Computed values

| Crystal | Space group | Case | Method | Remark | Result | experiment |
|---|---|---|---|---|---|---|
| gamma-AlTi | P4/mmm, tetragonal | [001]–[110] shear strain: +2.4% | r2SCAN | without LO-TO splitting | highest phonon wavenumber at q = 0 (without LO–TO splitting) 320 cm-1 | - |
| AgAuZr6 | Pm-3, cubic | - | PBEsol | - | compression modulus 121 GPa | - |
| OsWV4 | Cmmm, orthorhombic | - | HSE06 | without LO-TO splitting | highest phonon wavenumber at q = 0 (without LO–TO splitting) 365 cm-1 | - |
| BeCd3ZnTe5 | R3m | - | PBEsol | - | lowest zone-centre optic mode frequency (negative when imaginary) 22.61 cm-1 | - |
| ZnBe2MgS4 | P-42m, tetragonal | (001)-plane biaxial strain: +2% | PBEsol | without LO-TO splitting | highest phonon wavenumber at q = 0 (without LO–TO splitting) 540 cm-1 | - |
| Na2AgTlBr3Cl3 | P1 | - | r2SCAN | - | cell parameter a 6.999 angstrom; cell length b 7.086 angstrom; volumetric mass density 4.268 g/cm³; mean distance to the closest neighbouring atom 2.700 angstrom | - |
| Al2PAs | R-3m | - | LDA | - | volume 16.7 Å3/atom | - |
| MoPt2Au2 | P-3m1 | +2% uniaxial strain along [1-100] | r2SCAN | - | density of states within about 0.2 eV of the Fermi energy 0.795 states/eV per atom; strain energy 2.031 meV atom⁻¹; uniaxial stress (tension positive) 1.981 GPa | - |
| Pb5Se4Te | R-3m, rhombohedral | - | LDA | - | volume 28.6 Å3/atom | - |
| CdS | R3m, rhombohedral | (0001)-plane biaxial strain: +0.75% | HSE06 | - | cell parameter a 4.199 angstrom; c lattice constant 50.51 angstrom; volumetric mass density 4.666 g/cm³; mean distance to the closest neighbouring atom 2.556 angstrom; shortest S nearest-neighbour distance 2.555 angstrom; longest S bond length in the first coordination shell 2.559 angstrom | unstrained CdS (greenockite, P63mc): density 4.9 g/cm³ (298 K, specific gravity) |
| Pt2RhSc | P4/mmm, tetragonal | ε = +2% along [100], all other strain components zero | HSE06 | - | lowest zone-centre optic mode frequency (negative when imaginary) 116.0 cm-1 | - |
| ZrTi3Ag4 | P4mm | - | TM | doubtful: it includes the strain energy of another functional's geometry | formation energy -0.04 eV/atom | - |
| TiLiNaF6 | P312, trigonal | - | PBEsol | - | transverse sound velocity vt of the polycrystalline aggregate 2.941 km/s; θD from elastic constants 431.3 K | - |
| HgBaSe2 | Amm2, orthorhombic | uniaxially strained by +2% along [100] | r2SCAN | without LO-TO splitting | highest phonon wavenumber at q = 0 (without LO–TO splitting) 237 cm-1 | - |
| SrAu2In | R-3m | - | HSE06 | without LO-TO splitting | highest phonon wavenumber at q = 0 (without LO–TO splitting) 147 cm-1 | - |
| SnZn5Si | P4/mmm, tetragonal | - | r²SCAN+SOC | - | formation energy 0.21 eV/atom | - |
| AlAgSe2 | R-3m, rhombohedral | - | HSE06 | without LO-TO splitting | highest phonon wavenumber at q = 0 (without LO–TO splitting) 356 cm-1 | - |
| GaNi4Lu | F-43m, cubic | - | HSE06 | - | compression modulus 154 GPa | - |
| SnSe2 | I4/mmm, tetragonal | - | rVV10 | - | volume 26.1 Å3/atom | SnSe2 (P-3m1): volume 25.73 Å³/atom (diffraction) |
| SnCuScS3 | P21/m, monoclinic | - | PET-OMAD-S (machine-learned potential) | - | volume 18.8 Å3/atom | - |
| InAuPt2 | P4/mmm, tetragonal | - | PET-OMat-S (machine-learned potential) | without LO-TO splitting | highest phonon wavenumber at q = 0 (without LO–TO splitting) 162 cm-1 | - |
| IrBa2O3 | Immm, orthorhombic | - | HSE06 | - | formation energy -1.92 eV/atom | - |
| In2MgGeO6 | R3, rhombohedral | - | r²SCAN+D3(BJ)-ATM | - | conduction-band effective mass 0.26 m_0 | - |
| Cu2BaB2 | I4/mmm, tetragonal | - | MS2 | - | density of states within about 0.2 eV of the Fermi energy 0.316 states/eV per atom | - |